Simulation summary

## α-SnO (P4/nmm, tetragonal), 2D sheet, 3-layer
r2SCAN+D3(BJ) results
electron affinity χ: 3.8 eV
experiment: SnO (P4/nmm): electron affinity 3.8 eV (printed film about 4 nm thick, UPS)

## HP3-SiS₂
GGA-PBE results
V/N: 23 A^3/atom
experiment: volume 21.34 Å³/atom (diffraction)

## SnGe5C6 (P31m)
GGA-PBEsol results
ρ_calc: 6.142 g/cm^3
mean nearest-neighbour (NN) spacing: 1.988 angstrom
lattice parameter a: 5.670 angstrom
lattice constant c: 5.378 angstrom
mean interatomic distance between tin and its 4 nearest neighbouring atoms: 2.148 angstrom
mean interatomic distance between germanium and its 4 nearest neighbouring atoms: 1.983 angstrom

## HfZrC (Pmn2₁, orthorhombic), (100) facet, 10.0 Å thick
r²SCAN results
remark: doubtful: it includes the strain energy of another functional's geometry
surface energy per unit area: 2.6 J/m^2

## WO3 (P4/nmm), neutral O vacancy (next to 1 W), 32-atom cell
GGA-PBE results
remark: doubtful: the moment doesn't fit the electron count, so bands are partly filled on this k-mesh
net μ_spin per cell: 0.605 Bohr magnetons
maximum local spin moment: 0.169 Bohr magnetons

## NiAgCu4 (Cm), (010) surface, 7.4 Å film
GGA-PBE results
computed E_gap: 0.0 eV

## HfTiSe₄, 2D sheet
GGA-PBE results
lattice parameter a: 3.661 angstrom
b lattice parameter: 6.340 angstrom
mean nearest-neighbour (NN) spacing: 2.604 angstrom
thickness d from the bottommost to the topmost atom: 3.166 angstrom
mean interatomic distance between selenium and its 3 nearest neighbouring atoms: 2.628 angstrom

## CrSBr (Pmmn, orthorhombic)
MS2 results
maximum local spin moment: 2.930 Bohr magnetons
experiment: ordered moment 3.09 μB (for Cr, at 1.8 K, by neutron diffraction, on a powder)

## HfSSe (P3m1), sheet, 2 layers
r²SCAN results
remark: doubtful
electron affinity χ: 5.1 eV

## InGa₂Sb₃ (I4̄m2, tetragonal), (100) facet, 6.6 Å thick
r²SCAN results
valence band maximum below the vacuum level: 4.7 eV

## Cs₃P₂Cl₉ (P3̄m1, trigonal)
HSE results
computed largest energy gap near the Fermi level: 2.926 eV
computed E_LUMO − E_HOMO: 2.926 eV

## Sn2S3Se (Ima2), neutral H interstitial, 24-atom cell, from the pure elements
WC results
remark: doubtful: it includes the strain energy of another functional's geometry
formation enthalpy: 0.3 eV

## Al₂O₃ (R3̄, rhombohedral), (112̄0) facet, 7.2 Å thick
GGA-PBE results
remark: doubtful: it includes the strain energy of another functional's geometry
surface energy per unit area: 1.7 J/m^2
experiment: Al2O3 (phase not stated): mean surface energy 0.905 J/m² (polycrystal)

## Nb (Im-3m), (111) surface, 12.3 Å film
GGA-PBEsol results
surface energy per unit area: 2.6 J/m^2
experiment: Nb (Im-3m): mean surface energy 2.1 J/m² (high temperature, printed temperature unit doubtful)

## Co₃Se₄, (001)-oriented film, thickness ≈ 11 Å, S substituted for the outermost Se
r²SCAN results
DOS within ~0.2 eV of EF: 0.812 states/eV per atom

## anti-ThCr2Si2-type La₂BiO₂, (100) facet, 8.2 Å thick
r²SCAN results
E_vac − EF: 2.8 eV

## sphalerite-type CdTe
optB88-vdW results
incompressibility: 38 GPa
experiment: bulk modulus 42 GPa (zincblende)

## ZnHgSeTe (R3m, rhombohedral), (112̄0) facet, 4.3 Å thick
PET-MAD-S 1.6+D3(BJ) (machine-learned potential) results
surface energy per unit area: 0.3 J/m^2

## CoNiGe₂Si₂ (R3m, rhombohedral), (112̄0) facet, 7.8 Å thick
GGA-PBEsol results
DOS within ~0.2 eV of EF: 0.423 states/eV per atom

## Pb₂Sn₄S₃Se₃ (Pm, monoclinic), neutral sulfur-site vacancy (V(S)) (site 1 of 3), simulation box of 24 atoms
GGA-PBE results
computed largest energy gap near the Fermi level: 0.364 eV
computed E_LUMO − E_HOMO: 0.364 eV

## In2GaPAs2 (P1), neutral Ga vacancy (next to 4 As), 24-atom cell
B3LYP results
net μ_spin per cell: 1.002 Bohr magnetons
maximum local spin moment: 0.196 Bohr magnetons

## MgCu2-type SrAl₂
GGA-PBEsol results
DOS within ~0.4 eV of EF: 0.504 states/eV per atom

## L12 Ni₃Fe (Pm3̄m, cubic), neutral iron-site vacancy (V(Fe)), simulation box of 32 atoms
GGA-PBE results
DOS within ~0.4 eV of EF: 0.889 states/eV per atom
spin polarisation in the vicinity of the Fermi level: -54.97 %
net μ_spin per cell: 35.2 Bohr magnetons
maximum local spin moment: 2.904 Bohr magnetons

## IrPt3Ge2Si2 (Pm), As substituting for Ge (next to 2 Ge, 1 Ir and 5 Pt), 25% As
GGA-PBEsol results
DOS within ~0.4 eV of EF: 0.305 states/eV per atom

## CdSnO3, (0001) film, about 15 Å thick (on the ordered crystal's own axes), with Zn for the outermost Cd
PBE+D3 results
electron affinity χ: 5.2 eV

## SiC₃ (Cc, monoclinic)
r²SCAN results
remark: doubtful
mixing energy relative to Si and C in the Ia3̄ structure: 57.40 meV atom⁻¹

## HfWO₅ (Pm, monoclinic), neutral oxygen-site vacancy (V(O)) (site 5 of 5), simulation box of 28 atoms
GGA-PBEsol results
remark: doubtful: the average over energy may be far from the value at the Fermi level itself, and can even change the other way
DOS within ~0.4 eV of EF: 0.132 states/eV per atom

## YGaInN₃ (Cc, monoclinic)
GGA-PBE results
incompressibility: 130 GPa

## TaNbO5 (C2/m)
LDA results
V/N: 13 A^3/atom

## CoSi2, (111) film, about 12 Å thick, with V for the outermost Si
GGA-PBE results
remark: doubtful
DOS within ~0.2 eV of EF: 0.463 states/eV per atom

## In₂GaAs₃ (P3m1, trigonal), (112̄0) facet, 10.7 Å thick
HSEsol results
electron affinity χ: 4.1 eV

## Si₃Ge₂Sn (P3m1, trigonal), (112̄0) facet, H-terminated 4.0 Å slab
HSE06@PBE results
electron affinity χ: 2.7 eV